First-principles data

## M'-lutetium tantalate [P2/c]
r²SCAN results
atomic volume: 11.9 A^3/atom
lab value: volume = 11.92 Å³/atom (diffraction)

## Cu2AsS4 [I-42m]
r2SCAN+rVV10 results
atomic volume: 19.4 A^3/atom

## LiFe6Ge6 [P6/mmm]
r²SCAN results
atomic volume: 13.6 A^3/atom

## Na$_2$AuBi [Cmcm]
r²SCAN results
atomic volume: 26.7 A^3/atom

## ScSbO$_3$ [R3m]
r²SCAN results
atomic volume: 14.8 A^3/atom

## Zr$_2$FeGe$_2$ [C2/m]
r²SCAN results
atomic volume: 17.3 A^3/atom

## Zn3SbI2Cl [Pm]
r2SCAN+rVV10 results
atomic volume: 30.9 A^3/atom

## Sb2TeSe2 [R-3m]
r2SCAN+rVV10 results
atomic volume: 29.0 A^3/atom
lab value: Sb2TeSe2 (R3m): volume = 28.79 Å³/atom (diffraction)

## PbSbTe3 [R3m]
r2SCAN+rVV10 results
atomic volume: 32.9 A^3/atom

## ZnMoO$_2$ [R$\bar{3}$m]
HSE results
atomic volume: 11.7 A^3/atom

## NaCuHfSe$_3$ [Pnma]
r²SCAN results
atomic volume: 22.3 A^3/atom
lab value: volume = 22.00 Å³/atom (diffraction)

## HgGaSbTe [R3m]
r2SCAN+rVV10 results
atomic volume: 31.4 A^3/atom

## Ca$_2$CuSb$_2$O$_8$ [C2/m]
r2SCAN+U results
atomic volume: 13.2 A^3/atom

## ScZr$_4$N [C2/c]
r²SCAN results
atomic volume: 20.4 A^3/atom

## Cu$_2$ZnGeTe$_3$S [Cm]
r²SCAN results
atomic volume: 24.8 A^3/atom

## Ta2PtBe2 [P4/mbm]
r²SCAN results
atomic volume: 13.2 A^3/atom

## orthorhombic lithium thioindate
r2SCAN+rVV10 results
atomic volume: 22.5 A^3/atom
lab value: volume = 22.43 Å³/atom (diffraction)

## Ba$_3$Cu$_4$Sb$_4$ [C2/m]
r²SCAN results
atomic volume: 26.8 A^3/atom

## cobalt blue (CoAl$_2$O$_4$)
r2SCAN+U results
atomic volume: 9.5 A^3/atom

## ScZnGe [P63/mmc]
r²SCAN results
atomic volume: 17.7 A^3/atom

## PtSi$_3$P$_2$ [P1]
r²SCAN results
atomic volume: 17.1 A^3/atom

## BaTbCuO$_2$(BO$_3$) [P4bm]
r2SCAN+U results
atomic volume: 12.2 A^3/atom

## zircon-type scandium vanadate
r2SCAN+U results
atomic volume: 11.7 A^3/atom
lab value: volume = 11.72 Å³/atom (diffraction)

## CdIn$_2$S$_4$ (cadmium indium sulfide) [Fd$\bar{3}$m]
r2SCAN+rVV10 results
atomic volume: 22.9 A^3/atom
lab value: volume = 22.48 Å³/atom (diffraction)